Simulation summary

Q: What does rMS-RPBEl give for HfCuSiP in P4/nmm?
A: The electronic density of states near the Fermi level (within about 0.2 eV) is 0.161 states/eV per atom.

Q: What does LDA give for B3N2P in I-4m2?
A: The volume is 7.4 Å³/atom.

Task: estimate the vdW-DF2 result for WSnS2Se2 in P-3m1.
Answer: heat of formation -0.33 eV/atom

Task: estimate the r²SCAN+SOC result for Ti3Cu4Si2 in P-62m (on the lattice of Ti3Cu4Ge2).
Answer: electronic density of states near the Fermi level (within about 0.2 eV) 0.468 states/eV per atom

Q: What does PBEsol give for AgInSb in Ima2?
A: The vL (polycrystal) is 3.245 km/s, the transverse wave speed cT in a polycrystalline solid is 1.278 km/s and the elastic Debye temperature θD is 152.3 K.

Task: estimate the r2SCAN result for LaRh2Zn3 in P6/mmm.
Answer: heat of formation -0.57 eV/atom

Task: estimate the PET-OMAD-S (machine-learned potential) result for BaCu2AsP in I4mm.
Answer: volume 19.1 Å³/atom

Q: What does HSE06 give for SnHfSiGeO7 in P1 (-1.2% uniaxial strain parallel to [001])?
A: The calculated lowest direct bandgap is 4.181 eV.

Q: What does HSE06 give for K3Y2LuTe6 in C2/m?
A: The hole effective mass mh* harmonically averaged over directions is 0.339 m_0, the Hill-averaged shear modulus GH is 18.54 GPa, the VRH Young's modulus is 46.00 GPa, the maximum zone-centre phonon frequency ω_max of the modelled cell is 176.9 cm-1, the E_mix (ref. KLuTe2 and KYTe2, both R-3m) is 0.419 meV atom⁻¹ and the Poisson's ratio (Voigt–Reuss–Hill average) is 0.240.

Task: estimate the TASK result for Rb2AgBi in Cmcm.
Answer: calculated lowest direct bandgap 2.165 eV

Task: estimate the PBEsol result for YTiRuAg in P4mm (in the YScRuAg lattice).
Answer: phonon-limited basal-plane resistivity at room temperature 42.80 micro-ohm cm, phonon-limited resistivity along the c axis at room temperature 44.41 micro-ohm cm, λ 0.500 and conduction-electron mean free path at room temperature 3.288 nm

Task: estimate the PBEsol result for Ca2RuH6 in Fm-3m.
Answer: volume 10.0 Å³/atom

Q: What does HSE06 give for BeTe in F-43m (+1.5% uniaxial strain along [001])?
A: The calculated E_gap is 2.65 eV.
Measurements on unstrained BeTe (zincblende, F-43m) find a band gap of 2.7 eV.

Task: estimate the PBEsol result for MnTe in Cmc21 (+1.2% biaxial strain in the (100) plane).
Answer: longest Te–neighbour distance in the first coordination sphere 2.674 Å and εzz (z normal to the (100) plane) -1.375 %

Q: What does r2SCAN give for Zn2Pb3S3Se2 in R-3m?
A: The hole effective mass mh* harmonically averaged over directions is 0.240 m_0.

Q: What does HSE06 give for SrRuGa3 in I4mm (remark: doubtful: it includes the strain energy of another functional's geometry)?
A: The heat of formation is -0.33 eV/atom.

Q: What does HSE06 give for orthorhombic MgSiN2 (ε_biax = -0.8% in the (001) plane)?
A: The calculated E_gap is 5.66 eV.
Measurements on unstrained MgSiN2 (wurtzite-type superstructure, orthorhombic, Pna21) find a band gap of 5.6 eV (powder, X-ray absorption and emission spectroscopy).

Q: What does PET-MAD-S 1.6 (machine-learned potential) give for ScHf2N3 in Immm?
A: The volume is 11.5 Å³/atom.

Q: What does PET-OMat-S (machine-learned potential) give for MgCN2 in Pnma?
A: The average lattice thermal conductivity at room temperature is 9.162 W/mK and the average lattice thermal conductivity of the isotopically pure crystal at room temperature is 9.376 W/mK.

Task: estimate the PBEsol+D3(BJ) result for AuAg in I41/amd.
Answer: volume 16.2 Å³/atom

Task: estimate the r²SCAN+D3(BJ) result for HfZr2Se3S3 in P1.
Answer: calculated lowest direct bandgap 1.526 eV

Task: estimate the PET-MAD-S 1.6 (machine-learned potential) result for Y2InGaN4 in Amm2.
Answer: bulk modulus 127 GPa

Task: estimate the PET-OMAD-S (machine-learned potential) result for InGa2Al3P6 in Pmm2.
Answer: volume 21.1 Å³/atom

Task: estimate the PBEsol result for ScNb2Zn in P4/mmm.
Answer: lowest Γ-point phonon frequency excluding acoustic modes (imaginary reported as negative) 143.9 cm-1

Q: What does PET-OMat-S (machine-learned potential) give for Sc2AuAl in P4/mmm?
A: The heat of formation is -0.62 eV/atom.

Q: What does LDA give for Sr2Cu in I4/mmm (remark: doubtful)?
A: The electronic density of states near the Fermi level (within about 0.2 eV) is 0.942 states/eV per atom and the mean magnitude of the group velocity on the Fermi surface is 3.967 10⁵ m/s.

Task: estimate the WC result for ordered Ba0.75Sr0.25 in Fm-3m.
Answer: electronic density of states near the Fermi level (within about 0.2 eV) 1.526 states/eV per atom and mean magnitude of the group velocity on the Fermi surface 2.383 10⁵ m/s

Q: What does HSE06 give for CsZn4BiAs2 in P4/mmm (+1% uniaxial strain parallel to [001]) (remark: without LO-TO splitting)?
A: The highest-frequency Γ mode without LO–TO splitting is 217 cm-1.

Q: What does r2SCAN give for Ba2Sc2P2C in I4/mmm?
A: The elastic modulus C33 is 53.40 GPa, the elastic modulus C44 is 17.58 GPa, the Poisson's ratio (Voigt–Reuss–Hill average) is 0.202, the vL (polycrystal) is 4.652 km/s, the transverse wave speed cT in a polycrystalline solid is 2.841 km/s and the elastic Debye temperature θD is 323.7 K.

Q: What does r2SCAN give for Li2SrSnTe3Se in Cm (remark: doubtful)?
A: The average high-frequency dielectric constant is 6.388 and the zero-frequency electronic refractive index (directional average) is 2.527.

Task: estimate the r²SCAN+SOC result for SnPbGe2Te6 in P312 (-0.5% biaxial strain in the (0001) plane).
Answer: electronic density of states near the Fermi level (within about 0.2 eV) 0.309 states/eV per atom

Task: estimate the TM result for BaVNiAs2 in I-4m2 (remark: doubtful: it includes the strain energy of another functional's geometry).
Answer: heat of formation -0.77 eV/atom